Calculated properties

compound, space group, theory, remark, result, lab value
hexagonal Lu6IrTeSe, "P-62c, hexagonal", DFT-r2SCAN, -, density ρ 11.12 g/cm^3; ⟨dNN⟩ 2.960 Å; lattice parameter along the a axis 7.987 Å; length of lattice vector c 7.828 Å; average Lu-site bond length (first coordination sphere) 3.266 Å, -
orthorhombic AuAlSTe, "I212121, orthorhombic", DFT-PBEsol, -, density ρ 6.454 g/cm^3; ⟨dNN⟩ 2.434 Å; lattice parameter along the a axis 5.854 Å; unit-cell edge length b 5.939 Å; length of lattice vector c 11.36 Å; average Au-site bond length (4 nearest neighbors) 2.612 Å, -
monoclinic PbMg5Se6, "C2/m, monoclinic", DFT-PBEsol, -, density ρ 5.112 g/cm^3; ⟨dNN⟩ 2.704 Å; lattice parameter along the a axis 6.836 Å; unit-cell edge length b 11.85 Å; length of lattice vector c 6.829 Å; conventional unit cell angle β 109.5 deg, -
tetragonal NaCdSi, "P4/nmm, tetragonal", DFT-r2SCAN, -, density ρ 3.960 g/cm^3; ⟨dNN⟩ 2.866 Å; lattice parameter along the a axis 4.268 Å; length of lattice vector c 7.528 Å; average Cd-site bond length (4 nearest neighbors) 2.760 Å, -
CoIn, Pm-3m, DFT-r2SCAN, -, density ρ 9.605 g/cm^3; ⟨dNN⟩ 2.692 Å; lattice parameter along the a axis 3.109 Å; average In-site bond length (8 nearest neighbors) 2.692 Å, -
cubic Mo, "Fm-3m, cubic", DFT-PBEsol, -, density ρ 10.25 g/cm^3; ⟨dNN⟩ 2.802 Å; lattice parameter along the a axis 3.962 Å; average Mo-site bond length (12 nearest neighbors) 2.802 Å, Mo (phase not stated): density = 10260 kg/m³ (100 K)
monoclinic CsGaSe3, "Cc, monoclinic", DFT-HSE06, -, density ρ 4.130 g/cm^3; ⟨dNN⟩ 2.647 Å; lattice parameter along the a axis 8.475 Å; unit-cell edge length b 13.17 Å; length of lattice vector c 6.961 Å; conventional unit cell angle β 114.5 deg, -
Co2Ni3PtSn6, Pm, DFT-r2SCAN, -, density ρ 9.859 g/cm^3; ⟨dNN⟩ 2.554 Å; lattice parameter along the a axis 6.358 Å; unit-cell edge length b 3.647 Å; length of lattice vector c 8.735 Å; conventional unit cell angle β 92.41 deg, -
orthorhombic BiTaO4, "Cmcm, orthorhombic", DFT-r2SCAN, -, density ρ 7.139 g/cm^3; ⟨dNN⟩ 1.929 Å; lattice parameter along the a axis 6.242 Å; unit-cell edge length b 9.144 Å; length of lattice vector c 7.399 Å; average Ta-site bond length (4 nearest neighbors) 1.861 Å, BiTaO4 (phase not stated): density = 9.149 g/cm³ (from XRD lattice parameters)
tetragonal Rh3Cu5, "I-4m2, tetragonal", DFT-PBEsol, -, density ρ 10.58 g/cm^3; ⟨dNN⟩ 2.562 Å; lattice parameter along the a axis 3.651 Å; length of lattice vector c 14.75 Å; average Cu-site bond length (12 nearest neighbors) 2.588 Å, -
hexagonal CoIr3Ge2, "P-6m2, hexagonal", DFT-r2SCAN, -, density ρ 15.77 g/cm^3; ⟨dNN⟩ 2.481 Å; lattice parameter along the a axis 4.158 Å; length of lattice vector c 5.490 Å; average Co-site bond length (3 nearest neighbors) 2.401 Å, -
demicheleite-(I) (BiSI), Pnma, r²SCAN+D3(BJ), -, density ρ 6.551 g/cm^3; ⟨dNN⟩ 2.799 Å; lattice parameter along the a axis 8.601 Å; unit-cell edge length b 4.173 Å; length of lattice vector c 10.39 Å; average I-site bond length (2 nearest neighbors) 3.208 Å, "density = 6.6 g/cm³ (paraelectric phase I), a = 8.46, b = 4.14, c = 10.15 Å (diffraction, on the paper's own axes)"
tetragonal TiMo2Cu, "P4mm, tetragonal", DFT-r2SCAN, -, density ρ 8.483 g/cm^3; ⟨dNN⟩ 2.645 Å; lattice parameter along the a axis 3.181 Å; length of lattice vector c 5.867 Å; average Mo-site bond length (14 nearest neighbors) 2.865 Å, -
orthorhombic ZnGaSnBi3, "Imm2, orthorhombic", DFT-r2SCAN, -, density ρ 7.184 g/cm^3; ⟨dNN⟩ 2.770 Å; lattice parameter along the a axis 4.586 Å; unit-cell edge length b 4.615 Å; length of lattice vector c 19.24 Å; average Bi-site bond length (4 nearest neighbors) 2.807 Å, -
tetragonal Ca4SbAsBr2, "I-4m2, tetragonal", DFT-r2SCAN, -, density ρ 3.573 g/cm^3; ⟨dNN⟩ 2.983 Å; lattice parameter along the a axis 6.078 Å; length of lattice vector c 13.00 Å; average Ca-site bond length (6 nearest neighbors) 3.119 Å, -
HfRuNiSi2, Cccm, DFT-r2SCAN, -, density ρ 9.141 g/cm^3; ⟨dNN⟩ 2.400 Å; lattice parameter along the a axis 5.368 Å; unit-cell edge length b 9.511 Å; length of lattice vector c 5.613 Å; average Ru-site bond length (4 nearest neighbors) 2.326 Å, -
monoclinic C4H7I2NTe2, "Cc, monoclinic", DFT-PBEsol, -, density ρ 3.615 g/cm^3; ⟨dNN⟩ 1.487 Å; lattice parameter along the a axis 17.41 Å; unit-cell edge length b 6.262 Å; length of lattice vector c 12.83 Å; conventional unit cell angle β 130.6 deg, -
monoclinic MgCd2Cu2O5, "Cm, monoclinic", DFT-PBEsol, not the ground state, density ρ 6.081 g/cm^3; ⟨dNN⟩ 1.998 Å; lattice parameter along the a axis 11.72 Å; unit-cell edge length b 3.529 Å; length of lattice vector c 8.270 Å; conventional unit cell angle β 133.3 deg, -
orthorhombic In4AlN2Sb3, "Imm2, orthorhombic", DFT-r2SCAN, -, density ρ 5.944 g/cm^3; ⟨dNN⟩ 2.440 Å; lattice parameter along the a axis 3.612 Å; unit-cell edge length b 4.357 Å; length of lattice vector c 31.23 Å; average N-site bond length (4 nearest neighbors) 2.216 Å, -
monoclinic CaMg3Hf4Co6, "Pm, monoclinic", DFT-r2SCAN, -, density ρ 8.544 g/cm^3; ⟨dNN⟩ 2.556 Å; lattice parameter along the a axis 7.272 Å; unit-cell edge length b 4.374 Å; length of lattice vector c 7.681 Å; conventional unit cell angle β 110.1 deg, -
rock-salt HgS, "Fm-3m, cubic", r²SCAN+D3(BJ), -, density ρ 9.310 g/cm^3; ⟨dNN⟩ 2.748 Å; lattice parameter along the a axis 5.496 Å; closest interatomic contact involving mercury 2.748 Å, HgS (phase not stated): density = 8.09 g/cm³
rhombohedral Sc3Ti2N4, "R-3m, rhombohedral", DFT-r2SCAN, -, density ρ 4.479 g/cm^3; ⟨dNN⟩ 2.164 Å; lattice parameter along the a axis 3.099 Å; length of lattice vector c 38.33 Å; average Ti-site bond length (6 nearest neighbors) 2.155 Å, -
Ba2AuO2F, R-3m, DFT-HSE06, -, density ρ 6.362 g/cm^3; ⟨dNN⟩ 2.343 Å; lattice parameter along the a axis 4.234 Å; length of lattice vector c 26.36 Å; average Au-site bond length (2 nearest neighbors) 1.999 Å, -
rhombohedral MgTa2Pt4Zn, "R-3m, rhombohedral", DFT-r2SCAN, -, density ρ 15.99 g/cm^3; ⟨dNN⟩ 2.683 Å; lattice parameter along the a axis 4.502 Å; length of lattice vector c 21.86 Å; average Ta-site bond length (8 nearest neighbors) 2.751 Å, -